compound; symmetry; system; functional; remark; result; experiment
Sr₂PdH₄; #139; -; DFT (r2SCAN); -; elastic Debye temperature 292.1 K; -
Mn₂CuPb; #216; -; DFT (r2SCAN); -; formation energy 0.18 eV per atom; -
PbBi2O6; P-31m; -; DFT-LDA; -; theoretical band gap 0.50 eV; optical gap = 1.92 eV (PbSb2O6 type, diffuse reflectance)
InGaNSb; #156; -; SCAN; -; density of states within about 0.2 eV of the Fermi level 0.177 states/eV per atom; -
Mo₃PbO₈; #71; -; SevenNet-l3i5 (machine-learned potential); -; volume 13.1 Å³ per atom; -
Sc₄Fe; #87; +1.5% strain applied along the [001] axis; PET-OMat-S (machine-learned potential); -; "energy relative to the unstrained cell 1.312 meV/atom; uniaxial stress, positive in tension 1.375 GPa"; -
gamma-TeO2; P212121; +2% uniaxial strain along [001]; DFT (r2SCAN); -; volume 15.8 Å³ per atom; unstrained TeO2 (P212121): volume = 15.23 Å³/atom (diffraction)
Sr2PdAg; P21/m; -; DFT (r2SCAN); -; formation energy -0.47 eV per atom; -
IrRu₅; #65; biaxial ε∥ = -2%, (001) plane; DFT (PBEsol); -; "density of states within about 0.2 eV of the Fermi level 0.953 states/eV per atom; energy relative to the unstrained cell 21.96 meV/atom; mean in-plane stress, positive in tension -12.84 GPa"; -
MgHgS2; Cm; +2% biaxial strain in the (001) plane; r²SCANh; -; theoretical band gap 2.01 eV; -
GaAl4As2Sb3; I-4m2; -; AK13; -; theoretical band gap 1.69 eV; -
Pt₂Ni₃B₂; #12; -; DFT (r2SCAN); -; "lattice constant a 8.016 Å; lattice constant b 3.022 Å; lattice constant c 6.556 Å; density 13.30 g/cm³; mean distance to the nearest neighbour 2.095 Å; β of the conventional cell 112.4 °"; -
PdNiGe₂; #11; -; DFT-LDA; -; density of states within about 0.2 eV of the Fermi level 0.345 states/eV per atom; -
Hf₄Cr₂IrRh; #123; -; OFR2; -; "density of states within about 0.2 eV of the Fermi level 0.646 states/eV per atom; spin polarisation near the Fermi level -58.88 %; largest spin moment on one atom 1.249 μB"; -
LiAgBi2Se4; P2/m; -; r²SCAN0; -; theoretical band gap 1.62 eV; -
HfSn₄Se₁₀; #164; -3% strain applied along the [11̄00] axis; rev-vdW-DF2; -; "energy relative to the unstrained cell 7.087 meV/atom; uniaxial stress, positive in tension -2.881 GPa"; -
In3Al3P2As4; P3m1; -; DFT (PBEsol); -; hole mass (harmonic mean over directions) 0.143 m_e; -
Sr₃Sn₂O₇; #63; -; SevenNet-0 (machine-learned potential); -; formation energy -2.36 eV per atom; -
Sc₂Ti₂O₇; #227; -; DFT (PBEsol); -; formation energy -3.30 eV per atom; -
Cd₄Hf₃SnO₁₂; #2; +3% strain applied along the [001] axis; PET-OMat-S (machine-learned potential); -; volume 12.9 Å³ per atom; -
La4RhAg2In; R-3m; +2% biaxial strain in the (0001) plane; DFT (r2SCAN); -; "lattice constant a 5.497 Å; lattice constant c 25.45 Å; density 7.399 g/cm³; mean distance to the nearest neighbour 3.097 Å; shortest distance from Ag to its first shell of neighbours 3.191 Å; longest distance from Ag to its first shell of neighbours 4.023 Å"; -
TiPt₃Li₂; #65; -; hybrid DFT (HSE06); -; volume 13.7 Å³ per atom; -
NbZrN2; P-6m2; -; DFT (PBEsol); -; density of states within about 0.2 eV of the Fermi level 0.377 states/eV per atom; -
HfNbSeTe₃; #6; -; PBEsol+DMFT; -; theoretical band gap 0.00 eV; -
Al₂SeSCl₂; #6; -1.2% strain applied along the [010] axis; QSGW; -; "theoretical smallest direct gap 6.270 eV; median energy of the optical transitions 10.31 eV"; -
ordered GeS₀.₂₅Se₀.₅Te₀.₂₅; #121; -; DFT (r2SCAN); -; formation energy 0.16 eV per atom; -
CaPbSeS; #99; -; DFT (PBEsol); -; "elastic constant C13 17.56 GPa; elastic constant C33 134.2 GPa; elastic constant C44 19.23 GPa; Poisson's ratio (Hill average) 0.263; longitudinal speed of sound in a polycrystal 4.128 km/s; transverse speed of sound in a polycrystal 2.342 km/s"; -
In2VF6; C2/m; spins alternating (010) planes; DFT (r2SCAN); -; net magnetic moment 0.00 μB per atom; -
CrBiTe₂; #166; at 3 GPa; DFT (PBEsol); -; "lattice constant a 3.628 Å; lattice constant c 27.75 Å; density 8.128 g/cm³; mean distance to the nearest neighbour 2.726 Å; shortest distance from Bi to its first shell of neighbours 3.059 Å; longest distance from Bi to its first shell of neighbours 3.059 Å"; -
SiSe2; P-3m1; -2% uniaxial strain along [11-20]; SOGGA11; -; theoretical smallest direct gap 1.165 eV; -
K2PdF3I; Amm2; -; SevenNet-l3i5 (machine-learned potential); without LO-TO splitting; highest zone-center phonon frequency 401 cm⁻¹; -
ordered HfGa₀.₅Al₁.₅; #166; -; BEEF-vdW; -; theoretical band gap 0.00 eV; -